DFT results

orthorhombic InGa2P2Sb (Imm2)
functional: HSE06
calculated energy band gap: 0.9 eV

(100) monoclinic K2CdSbH surface (P2_1/m), 14.1 Å film
functional: PBEsol
calculated energy band gap: 0.8 eV

(010) monoclinic MgBeCd2Te4 surface (Cm), 6.6 Å film
functional: HSE06
calculated energy band gap: 2.5 eV

Rh5Ge2Si (Pbam), (100) surface, 13.4 Å film
functional: HISS
calculated energy band gap: 0.0 eV

SrB2C2, (100) thin film, about 8 Å thick ({110} on the underlying tetragonal axes)
functional: r2SCAN
calculated energy band gap: 0.9 eV

orthorhombic CrAlSe3 (Cmc2_1)
functional: vdW-DF-cx
calculated energy band gap: 0.6 eV

Y3Sc7 (C2/m), (010) surface, 9.4 Å film
functional: LDA
calculated energy band gap: 0.0 eV

monoclinic La2Ni2O5 (C2/c)
functional: HISS
calculated energy band gap: 3.4 eV

trigonal zirconium tungstate (P-3m1)
functional: HSE12s+SOC
calculated energy band gap: 5.0 eV
measured: ZrW2O8 (P213): band gap 4.0 eV

cubic Mg3CuO4 (Pm-3m)
functional: r²SCAN+D3(BJ)
calculated energy band gap: 0.0 eV

Sr3TaNbO8 (R3m)
functional: HSE06
calculated energy band gap: 5.8 eV

(100) tetragonal CaGa4 surface (I4/mmm), 10.8 Å film
functional: HSE06
calculated energy band gap: 0.0 eV

Ni2MnGa (I4/mmm), (100) surface, 5.6 Å film
functional: MS0
calculated energy band gap: 0.0 eV
measured: bulk Ni2MnGa (phase not stated): band gap 0 eV (metallic, no gap)

(010) orthorhombic Cd4HgS4Se surface (Imm2), 6.3 Å film
functional: HISS
calculated energy band gap: 2.5 eV

(10-10) rhombohedral YNi2CuGa4 surface (R-3m), 4.7 Å film
functional: HSE06
calculated energy band gap: 0.0 eV

orthorhombic NbMoW6 (Pmmm)
functional: HSE12s
calculated energy band gap: 0.0 eV

Ba2PbF6 (Immm), (100) surface, 8.6 Å film
functional: HSE06
calculated energy band gap: 6.2 eV

monoclinic PbSnS2 (P2_1/c), 2D sheet, 2 layers
functional: LDA
calculated energy band gap: 1.2 eV
measured: bulk PbSnS2 (Pnma): optical gap 1.05 eV

(110) orthorhombic rubidium iodate surface (Pmn2_1), 10.9 Å film
functional: rSCAN
calculated energy band gap: 3.8 eV
measured: bulk RbIO3 (R3m): optical gap 4.0 eV (at an unstated temperature)

rhombohedral CoRu3GeSi3 (R3)
functional: r2SCAN
calculated energy band gap: 0.0 eV

Nb2IrCo3 (P63/mmc), (10-10) surface, 8.2 Å film
functional: HSE12s
calculated energy band gap: 0.0 eV

Nb4VGa3 (I4/mcm), (101) surface, 11.1 Å film
functional: r2SCAN
calculated energy band gap: 0.0 eV

InSnI3 (R-3)
functional: HSE06
calculated energy band gap: 2.4 eV

rhombohedral cadmium(II) iodide (R-3m), 2D sheet, 3 layers
functional: HISS
calculated energy band gap: 3.7 eV
measured: bulk CdI2 (P63mc): band gap 3.47 eV (an indirect gap, at an unstated temperature, from the absorption edge)

W2RuNi, (100) thin film, about 8 Å thick ({110} on the underlying tetragonal axes), with Rh for the outermost Ni
functional: HISS
calculated energy band gap: 0.0 eV

(11-20) rhombohedral Pb2CdSnSe4 surface (R3m), 4.2 Å film
functional: HSE12
calculated energy band gap: 2.4 eV

(100) orthorhombic MgHf2In3 surface (Cmmm), 4.2 Å film
functional: BEEF-vdW
calculated energy band gap: 0.0 eV

(010) orthorhombic YWB4 surface (Pbam), 5.8 Å film
functional: HSE06
calculated energy band gap: 0.0 eV

(100) tetragonal BaAg2Zn2 surface (I4/mmm), 7.1 Å film
functional: HSE06
calculated energy band gap: 0.0 eV

tetragonal PbSnSe2 (P4/nmm)
functional: rev-vdW-DF2
calculated energy band gap: 0.0 eV

(010) monoclinic SrZnSn2 surface (P2_1/m), 11.3 Å film
functional: HISS
calculated energy band gap: 0.0 eV

SnGeSi (Imma), (010) surface, 8.4 Å film, hydrogen-capped
functional: HSE06
calculated energy band gap: 0.8 eV